Calculated properties

At the N12-SX level, CdO (Fm-3m) shows a theoretical energy band gap of 0.9 eV. Measurements on it find a band gap of 0.8 eV.
At the PBE0 level, Ga₃InP₃Sb (P3m1) (at 2 GPa) shows a theoretical energy band gap of 1.0 eV.
According to r2SCAN meta-GGA, BeCd₄MgSe₂Te₄ (C2) (-1% uniaxial strain along [010]) has a theoretical energy band gap of 1.5 eV.
At the HSE06 hybrid DFT level, ClFr₂I₅Mn (I4mm) (remark: doubtful: the run may have ended in a false, metastable or unconverged electronic or spin state) shows a theoretical energy band gap of 0.0 eV.
According to AM05, Au₅Pd (R32) has a theoretical energy band gap of 0.0 eV.
According to HSE06 hybrid DFT, AsMgNa (F4̄3m) has a theoretical energy band gap of 1.7 eV.
At the HSE06 hybrid DFT level, AgBi₃S₆ (P1̄) shows a theoretical energy band gap of 0.0 eV.
At the HSE06 hybrid DFT level, MgSiO3 (R32) (at 6 GPa) shows a theoretical energy band gap of 7.5 eV. Experimentally, MgSiO3 (enstatite, Pbca) at ambient pressure has a band gap of 8.8 eV (300 K, normal-incidence specular reflectance).